When SrLaAlO4 (tetragonal, I4/mmm) is measured, the density is 5.93 g/cm³. hybrid DFT (HSE06) gives strontium lanthanum aluminate (P2₁/c) a theoretical direct band gap of 6.11 eV, a mass per unit volume of 5.31 g/cc and an energy relative to competing phases of 23 meV/atom.
Boltzmann equation in r2SCAN+U gives Cu3Mo2O9 (Pnma) (temperature: 300) a r2SCAN+U average phonon linewidth-to-frequency ratio at 300 K of 13.2 %.
r2SCANh predicts that half-Heusler RhScTe has a theoretical direct band gap of 1.28 eV, a mass per unit volume of 7.46 g/cc and an energy relative to competing phases of -111 meV/atom.
SCAN predicts that Bi2Sn2O7 (I-42d) has a mass per unit volume of 8.34 g/cc.
r2SCAN+rVV10 gives AgAsCuP₃ (P2₁/c) a rigidity modulus of 42 GPa and a modulus of elasticity in tension of 108 GPa.
DFT (r2SCAN) predicts that Ga₂GeN₄Zn (110) (I4̄) has a surface energy γ of 2.2 J m-2.
In experiments on LiNiPO4 (olivine, Pnma), the ordered moment is 2.2 μB (for Ni). r2SCAN+U gives LiNiPO4 (Cmcm) a highest magnetic moment on any atom of 1.73 Bohr magnetons, a magnetization of 0.00 T and an energy of the lowest non-ferromagnetic order relative to the ferromagnetic state of -7 meV per magnetic atom.
DFT (r2SCAN) gives Gd₃Na₂O₂₀VW₄ (I4̄) a B_0 of 91 GPa.
DFT (r2SCAN) gives BiNa₃Sb₂Se₆ (1̄11) (P1̄) a surface energy γ of 0.3 J m-2.
strained cells' stresses (r2SCAN) predicts that 2H-LiTaSe2 (P63/mmc) (temperature: 300, bands: hse06, carriers: holes, doping: 19) has a P-wave modulus M as provided to AMSET of 139 GPa.
DFT (r2SCAN) gives AlO₅ScTi (100) (Amm2) a surface energy γ of 1.2 J m-2.
r2SCAN+rVV10 predicts that In4Sb3As (P-43m) has a mass per unit volume of 5.66 g/cc, an energy relative to competing phases of 15 meV/atom, an atomisation energy per atom of 2.98 eV atom⁻¹ and a total DOS at the Fermi energy of 0.002 per eV per atom.
DFT (r2SCAN) predicts that B₄MoRuY₂ (Pmn2₁) has a net spin moment of 0.0 Bohr magnetons per atom.
Measurements on Ta2O5 (Amm2) find a band gap of 4.0 eV (powder, diffuse reflectance). Measurements on Ta2O5 (β, orthorhombic) find a density of 8.18 g/cm³. hybrid DFT (HSE06) predicts that tantalum pentoxide (C2/m) has a theoretical direct band gap of 4.70 eV, a mass per unit volume of 7.61 g/cc and an energy relative to competing phases of -114 meV/atom.
r2SCAN+U predicts that CaCo₂O₄ (Pmmn) has a net spin moment of 0.0 Bohr magnetons per atom.
r2SCAN+rVV10 predicts that Cl₃CsGa (Fm3̄m) has an enthalpy of formation of -1.7 eV atom⁻¹.
PBEsol+U, on the structure from r2SCAN+U gives Fe₂MoO₆ (Pbcn) an electronic part of the relative permittivity (ε_el) of 9.42.
In experiments on Mg2SiO4 (forsterite, Pnma), the band gap is 8.4 eV (single crystal). hybrid DFT (HSE06) predicts that magnesium orthosilicate (R3̄) has a theoretical electronic band gap of 6.1 eV.
hybrid DFT (HSE06) gives O₄SiTa (C2/m) a theoretical direct band gap of 1.64 eV, a mass per unit volume of 7.85 g/cc and an energy relative to competing phases of 171 meV/atom.
r2SCAN0 predicts that HgO₃Si (P6₃/m) has an electronic part of the relative permittivity (ε_el) of 2.49, a lowest zone-centre optical mode frequency of -21 cm^-1 and a top of the phonon spectrum at Γ with the LO–TO correction applied of 1107 cm^-1.
hybrid DFT (HSE06) gives Ag₂O₄SnZn (P2/m) a volume per atom of 14 Å^3/atom.
MPB, on r2SCAN with the gap of HSE06 predicts that SrSn3O4 (P-62c) has a minimum wavelength for anomalous GVD in a waveguide of 891 nm.
r2SCAN, from the Fermi surface gives Cu3Se4 (R-3m) a r2SCAN mean plasma frequency ω_p of 3.20 eV.
r2SCAN+rVV10 predicts that F₆OSi (Cm) has a mass per unit volume of 2.38 g/cc, an energy relative to competing phases of 38 meV/atom and an atomisation energy per atom of 3.75 eV atom⁻¹.
DFT (r2SCAN) predicts that Al₂CY₆ (331) (Fm3̄m) has a work function of 3.4 eV.
DFT (r2SCAN) gives BIrMg (P6₂22) a B_0 of 193 GPa.
DFT (r2SCAN) gives Bi₈Mg₂₄N₇ (Pm3̄m) a B_0 of 72 GPa.
DFT (r2SCAN) predicts that O₇Ti₂Tl₂ (P2₁/c) has a net spin moment of 0.0 Bohr magnetons per atom.
r2SCAN+rVV10 gives the (0001) surface of ZrI2 (P63/mmc) a surface energy γ of 0.1 J m-2.
As measured, La6(B3O9)(BO3)3 (Pnma) has a volume of 12.39 Å³/atom (296 K, diffraction). DFT (r2SCAN) gives La6(B3O9)(BO3)3 (Pm) a volume per atom of 13 Å^3/atom.
DFT (r2SCAN) predicts that AgCuB2Se4 (I-4) (temperature: 900, carriers: electrons, doping: 19) has a P-wave modulus M as provided to AMSET of 134 GPa.
DFT (r2SCAN) predicts that Ba₃IrO₉Sc₂ (Immm) has a mass per unit volume of 6.69 g/cc, an energy relative to competing phases of 11 meV/atom and an atomisation energy per atom of 5.98 eV atom⁻¹.